At the an estimate of Ce³⁺'s light (r²SCAN+U ΔSCF and a learned potential's force constants) level, triclinic Sr8Ga16S31 [No. 1] shows an estimated Ce³⁺ Stokes shift of 0.31 eV and an est. emission FWHM per band (Ce³⁺ doublet, 300 K) of 217 meV.

At the r²SCAN+rVV10 level, the (100) face of triclinic Ag2HgSiTeSe3 [No. 1] shows a surface energy of 0.35 J/m².

According to the study of a defect (r²SCAN, against HSE06's band edges), the Co_Tl defect in orthorhombic CsTlF4 [No. 57] has a defect formation energy for a midgap Fermi level, minimized over the allowed atomic chemical potentials of 0.23 eV.

According to the RPA on the rivals' mixture (on r²SCAN's orbitals), tetragonal PtPb2 [No. 140] has an energy relative to the competing phase assemblage in the random-phase approximation of 4 meV per atom.

According to r²SCAN+rVV10, triclinic BiTiNbO6 [No. 1] has a V/N of 13.3 Å^3/atom.

At the r²SCAN, against HSE06's band edges level, Mn on B's site in B4C [Cm] shows a donor ionization energy of 2.62 eV, an acceptor ionization energy ΔE_A from the valence band edge of 3.14 eV and an energy separation between the deepest defect level and the nearest band edge of 1.18 eV.

According to PBEsol, Ta3B2 [P4/mbm] has a shear modulus of elasticity of 199 GPa and a Young's modulus (Y) of 481 GPa.

According to r2SCAN, orthorhombic Y2GaTe [No. 63] has an E_f of -1.19 eV atom⁻¹.

At the r²SCAN+rVV10 level, orthorhombic Mg2Pt5Si3 [No. 36] shows an elongation of the crystal's equilibrium form of 1.07, a flatness of the equilibrium crystal habit of 1.01, a percentage of total facet area from the dominant form in the equilibrium morphology of 26 %, an average surface energy γ_avg of the Wulff particle of 1.497 J/m², a formation energy E_f of 5 nm NPs of -0.572 eV atom⁻¹ and a sphericity of the Wulff shape of 0.96.

At the r²SCAN+rVV10 level, orthorhombic HgSnBi2 [No. 59] shows a calculated density of 10.53 g/cc, an E_compound − E_competing phases of 95 meV per atom, a crystal binding energy relative to isolated atoms of 2.23 eV atom⁻¹ and a total DOS at the Fermi energy of 0.43 per eV per atom.

At the r2SCAN level, the (21-2) face of monoclinic LiBaBS3 [No. 14] shows a surface energy of 0.35 J/m².

According to HSE06+D3, chalcopyrite CaGeN2 has an E_f of -0.83 eV atom⁻¹.

At the r²SCAN+rVV10 level, the (210) face of MgAgAs-type PrPtBi shows a surface energy of 1.28 J/m².

According to r2SCAN, Y2FeCrO6 [P21/c] has an E_f of -3.01 eV atom⁻¹.

At the r2SCAN level, tetragonal Sc8ZnIn23 [No. 123] shows a calculated density of 7.14 g/cc, an E_compound − E_competing phases of 1 meV per atom, a crystal binding energy relative to isolated atoms of 3.17 eV atom⁻¹ and a total DOS at the Fermi energy of 0.48 per eV per atom.

At the r2SCAN level, ScAgSn [P-62m] shows an incompressibility of 87 GPa.

At the r2SCAN level, tetragonal BaNd2Mn2O7 [No. 139] shows a shear modulus of elasticity of 81 GPa and a Young's modulus (Y) of 208 GPa.

According to r2SCAN, orthorhombic PbRu3O8 [No. 71] has an E_f of -1.10 eV atom⁻¹.

At the r2SCAN level, the (310) face of cubic Ti3Zn2O [No. 213] shows a surface energy of 1.94 J/m².

At the r²SCAN+rVV10 level, the V_Pd^× defect in orthorhombic Nb2Pd3Se8 [No. 55] shows a vacancy-induced Δμ_tot of 0.00 μB.

According to r2SCAN, the (100) face of tetragonal W2Al [No. 136] has a surface energy of 2.85 J/m².

At the HSE06 level, rhombohedral ScNb3(PO4)6 [No. 146] shows a computed electronic band gap of 4.62 eV.

At the r2SCAN level, the (10-12) face of hexagonal ruthenium(VI) oxide (RuO3) [No. 182] shows an E_vac − E_F of 6.62 eV.

At the HSE06 level, La12Y11ScO24(O2)12 [Cm] shows a computed electronic band gap of 5.44 eV.

According to r2SCAN, orthorhombic Ti2Si3 [No. 71] has an E_f of -0.52 eV atom⁻¹.

According to r2SCAN, the (201) face of monoclinic BiMgSe2I [No. 12] has a surface energy of 0.27 J/m².

At the RPBE level, tetragonal Zr5BN4 [No. 87] shows an oxygen adsorption energy calculated with the RPBE functional of -1.324 eV.

At the r²SCAN+U level, triclinic Mn21O40 [No. 1] shows a calculated density of 4.42 g/cc and an E_compound − E_competing phases of 74 meV per atom.

At the r2SCAN level, triclinic Sc11Ga20OsO48 [No. 1] shows an incompressibility of 173 GPa.

At the r2SCAN level, the (100) face of B1 barium monotelluride shows a surface energy of 0.29 J/m².

At the r²SCAN+rVV10 level, tetragonal SrSm2S2F4 [No. 139] shows an E_f of -3.70 eV atom⁻¹.

According to r2SCAN, cubic Th2Ir6B [No. 225] has a calculated density of 18.24 g/cc, an E_compound − E_competing phases of -22 meV per atom, a crystal binding energy relative to isolated atoms of 7.54 eV atom⁻¹ and a total DOS at the Fermi energy of 0.59 per eV per atom.